When Ir2Zr12Te3Se [No. 174] is calculated with DFT-PBEsol, the volume is 20.7 Å³ per atom.
When VAgRb2Se4 [No. 70] is calculated with DFT-PBEsol, the volume is 29.8 Å³ per atom. Measurements on it find a volume of 30.71 Å³/atom (diffraction).
We ran DFT-r2SCAN on Nb3ZrC2N2 [No. 123] and found that its volume is 11.4 Å³ per atom.
When AlAg6 [No. 148] is calculated with EAM (force field), the volume is 16.9 Å³ per atom.
When GaNiY [No. 62] is calculated with SevenNet-0 (machine-learned potential), the volume is 18.1 Å³ per atom.
We ran r2SCAN+SOC on ZnCuPt2Sc4 [No. 12] and found that its volume is 17.6 Å³ per atom.
We ran DFT-r2SCAN on Ni4Zr3As2Sb2 [No. 121] and found that its volume is 18.8 Å³ per atom.
We ran DFT-r2SCAN on AlCo3Hf2 [No. 194] and found that its volume is 13.9 Å³ per atom.
We ran SevenNet-0 (machine-learned potential) on Hg5ZnCd2S2Te6 [No. 8] and found that its volume is 33.1 Å³ per atom.
When β′-RuTa is calculated with DFT-PBEsol, the volume is 15.5 Å³ per atom. Measurements on it find a volume of 15.37 Å³/atom (diffraction).
We ran DFT-PBEsol on BaZn2Sb2 [P-3m1] and found that its volume is 28.1 Å³ per atom.
When Sn3NiFe2 [No. 65] is calculated with DFT-r2SCAN (remark: doubtful), the volume is 18.0 Å³ per atom.
When Sr4LiB3N6 [No. 229] is calculated with DFT-PBEsol, the volume is 14.4 Å³ per atom. In the lab, it shows a volume of 14.80 Å³/atom (diffraction).
When CuPt4NiCo4 [No. 8] is calculated with DFT-PBEsol, the volume is 12.6 Å³ per atom.
When NiMg6O8 [No. 225] is calculated with DFT-PBEsol, the volume is 9.7 Å³ per atom.
We ran MACE-MPA-0 (machine-learned potential) on gamma-FeLiO2 [No. 141] and found that its volume is 9.6 Å³ per atom.